DFT results

crystal, symmetry, case, measured, functional, remark, result
Hf3CN2, P-3m1, "ε = +2% along [0001], all other strain components zero", -, PBE, -, calculated band gap 0.0 eV
monoclinic indium digermanate, -, -1.5% axial strain in the [001] direction, unstrained In2Ge2O7 (C2/m): volume = 12.54 Å³/atom (diffraction), PET-OMAD-S (machine-learned potential), -, volume 13 Å³/atom
Bi3Eu, P4/mmm, "(001) in-plane biaxial strain of +1.5%, no out-of-plane cell relaxation", -, r2SCAN, -, net magnetic moment 0.0 μB/atom
D022 NbPd3, I4/mmm, -, -, PBEsol, -, density of states within about 0.2 eV of the Fermi level 0.463 states/eV per atom; mean Fermi velocity 4.582 10⁵ m/s
ReSrH9, P6_3/mmc, -, -, PET-OMat-S+D3(BJ) (machine-learned potential), without LO-TO splitting, highest zone-center phonon frequency 2145 cm-1
CdSnO2, Imma, -, -, LDA, doubtful: it includes the strain energy of another functional's geometry, formation energy -1.2 eV/atom
ordered Cd0.5Zn0.5SnO3, R3, -, -, LDA, -, calculated band gap 1.3 eV
ordered SnS1.25Se0.75, Cm, -3.6% axial strain in the [010] direction, "unstrained SnS1.25Se0.75 (alloy, P-3m1): optical gap = 1.71 eV (300 K, piezoreflectance)", PBEsol, -, calculated band gap 0.2 eV
Ni2Fe5, C2/m, -, -, PBE, -, formation energy 0.0 eV/atom
SnWSe4, P-6m2, +2.4% (0001) biaxial strain, -, PBE, -, density of states within about 0.2 eV of the Fermi level 0.264 states/eV per atom
Sr2AsH, P4/mmm, -1% (001) biaxial strain, -, PBE, doubtful, density of states within about 0.2 eV of the Fermi level 0.037 states/eV per atom
Na2ClF, P4/mmm, -, -, PBEsol, -, volume 18 Å³/atom
ordered Hf0.5Ti0.5OsAs, Amm2, +1% (100) biaxial strain, -, LDA, -, lattice constant a 7.510 Å; lattice constant b 11.28 Å; lattice constant c 6.494 Å; density 13.71 g/cm³; mean distance to the nearest neighbour 2.530 Å; shortest distance from As to its first shell of neighbours 2.458 Å
SbBN2, P-6m2, -, -, optB86b-vdW, -, volume 12 Å³/atom
LuAgPF, R3m, at 2 GPa, -, PBE+D3(BJ), -, lattice constant a 4.084 Å; lattice constant c 13.34 Å; density 8.608 g/cm³; mean distance to the nearest neighbour 2.423 Å; shortest distance from F to its first shell of neighbours 2.407 Å; longest distance from F to its first shell of neighbours 2.407 Å
CSi7, Cm, -, -, Tersoff (force field), -, volume 17 Å³/atom